DFT results

We ran DFT-PBEsol on Ir6Cu6Al11Ga (Cm) (far pair) and found that its D(E) averaged from about 0.4 eV below to about 0.4 eV above EF is 0.100 states/eV per atom. We ran r²SCAN+D3(BJ) on Y substituting for Th in ThOs2 (Fd-3m) (25% Y) and found that its D(E) averaged from about 0.4 eV below to about 0.4 eV above EF is 0.847 states/eV per atom. When Ta8VN9 (#160) (dopants close together) is calculated with DFT-r2SCAN, the D(E) averaged from about 0.4 eV below to about 0.4 eV above EF is 0.054 states/eV per atom. When Mg3Pt2PdGa3 (#157) is calculated with rVV10, the D(E) averaged from about 0.4 eV below to about 0.4 eV above EF is 0.331 states/eV per atom. We ran HSE12s on delta′-NbN and found that its D(E) averaged from about 0.4 eV below to about 0.4 eV above EF is 0.148 states/eV per atom. We ran DFT (LDA) on D03 Fe3Ga (Fm-3m) and found that its D(E) averaged from about 0.4 eV below to about 0.4 eV above EF is 1.031 states/eV per atom, its spin polarisation near the Fermi level is -16.08 % and its maximum local spin moment is 2.309 Bohr magnetons. In experiments on it, the ordered moment is 1.7 μB (for Fe). When YMnCo4 (#216) is calculated with HISS, the D(E) averaged from about 0.4 eV below to about 0.4 eV above EF is 0.291 states/eV per atom, the spin polarisation near the Fermi level is 3.67 % and the maximum local spin moment is 4.265 Bohr magnetons. When an Ag_Pd center in Pd2In3 (#164) (1 out of 12) is calculated with SG4, the D(E) averaged from about 0.4 eV below to about 0.4 eV above EF is 0.277 states/eV per atom. We ran r²SCAN+rVV10 on a B_Te center (3-fold site) in In3Te4 (#166) (1 out of 16) (remark: doubtful) and found that its D(E) averaged from about 0.4 eV below to about 0.4 eV above EF is 0.214 states/eV per atom. When a neutral V_Rh center in CaLaRh2 (#123) (32-atom host supercell) is calculated with DFT-PBEsol, the D(E) averaged from about 0.4 eV below to about 0.4 eV above EF is 0.447 states/eV per atom. We ran WC on a Pd_Co center in TaCoAl5 (#123) (1 out of 4) and found that its D(E) averaged from about 0.4 eV below to about 0.4 eV above EF is 0.492 states/eV per atom. We ran DFT-HSE06 on a neutral He interstitial in CaLaGaSi (Amm2) (28-atom cell) and found that its D(E) averaged from about 0.4 eV below to about 0.4 eV above EF is 0.346 states/eV per atom. When Hf5Zr3N2 (C2/c) is calculated with DFT-PBEsol, the D(E) averaged from about 0.4 eV below to about 0.4 eV above EF is 0.862 states/eV per atom. We ran HISS on Y3PtAuAgIn3 (P3) and found that its D(E) averaged from about 0.4 eV below to about 0.4 eV above EF is 0.331 states/eV per atom. When Eu2Zn4Si3Ge (Amm2) is calculated with DFT-r2SCAN, the D(E) averaged from about 0.4 eV below to about 0.4 eV above EF is 0.465 states/eV per atom, the spin polarisation near the Fermi level is 54.65 % and the maximum local spin moment is 6.491 Bohr magnetons. When a Sn_Ga center in Sc6InGa (#123) (1 out of 4) is calculated with DFT (LDA), the D(E) averaged from about 0.4 eV below to about 0.4 eV above EF is 1.427 states/eV per atom. When a Sn_Al center (7-fold site) in Mg3Ag2Al7 (#166) (1 out of 28) is calculated with DFT-HSE06 (remark: doubtful), the D(E) averaged from about 0.4 eV below to about 0.4 eV above EF is 0.280 states/eV per atom. When a neutral V_Pd center (site 3 of 5) in ZrTi3Pd12 (#123) (32-atom host supercell) is calculated with DFT-PBEsol, the D(E) averaged from about 0.4 eV below to about 0.4 eV above EF is 0.823 states/eV per atom. We ran DFT-PBEsol on a Pb_In center in HfPdIn (#157) (1 out of 9) and found that its D(E) averaged from about 0.4 eV below to about 0.4 eV above EF is 0.490 states/eV per atom. When Sc4HfNi5 (#123) is calculated with N12, the D(E) averaged from about 0.4 eV below to about 0.4 eV above EF is 0.773 states/eV per atom. When Ta2NbRu (#225) is calculated with LDA (VWN), the D(E) averaged from about 0.4 eV below to about 0.4 eV above EF is 0.648 states/eV per atom. We ran DFT-r2SCAN on Cs2LaRuO6 (#139) and found that its D(E) averaged from about 0.4 eV below to about 0.4 eV above EF is 0.576 states/eV per atom. We ran DFT-HSE06 on TaTi3C4 (Pm-3m) and found that its D(E) averaged from about 0.4 eV below to about 0.4 eV above EF is 0.193 states/eV per atom. We ran DFT-r2SCAN on a Sn_Ru center in orthorhombic RuB2 (1 out of 8) and found that its D(E) averaged from about 0.4 eV below to about 0.4 eV above EF is 0.300 states/eV per atom. When La3P2S (#164) is calculated with rMS-RPBEl (remark: doubtful), the D(E) averaged from about 0.4 eV below to about 0.4 eV above EF is 0.328 states/eV per atom. When SnSi5C3Ge3 (#25) is calculated with SG4, the D(E) averaged from about 0.4 eV below to about 0.4 eV above EF is 0.122 states/eV per atom. When a neutral Ba_La center in BaLa2Mn2O7 (#139) (24-atom host supercell) is calculated with vdW-DF-C09, the D(E) averaged from about 0.4 eV below to about 0.4 eV above EF is 0.123 states/eV per atom, the spin polarisation near the Fermi level is 59.62 %, the M_tot per cell is 14.96 Bohr magnetons and the maximum local spin moment is 3.525 Bohr magnetons. When rock-salt ScSe (Fm-3m) is calculated with MN12-L, the D(E) averaged from about 0.4 eV below to about 0.4 eV above EF is 0.600 states/eV per atom. We ran vdW-DF3-opt1 on Ti5Ta5W2 (#12) and found that its D(E) averaged from about 0.4 eV below to about 0.4 eV above EF is 1.387 states/eV per atom. We ran rVV10 on a Se_S center in 1T-NbS2 (5.56% Se-doped) (remark: doubtful: the cells may differ in a second way, such as a distortion that only some of them made, so their differences needn't come from the stated change) and found that its D(E) averaged from about 0.4 eV below to about 0.4 eV above EF is 0.509 states/eV per atom. When a neutral V_Hf center (site 2 of 2) in Hf4ZnGaN2 (#187) (32-atom host supercell) is calculated with vdW-DF3-opt1, the D(E) averaged from about 0.4 eV below to about 0.4 eV above EF is 0.390 states/eV per atom. When Br substituting for S (site 4 of 4) in ZrMoS4 (P-3m1) (1 in 32) is calculated with DFT-HSE06, the D(E) averaged from about 0.4 eV below to about 0.4 eV above EF is 0.225 states/eV per atom.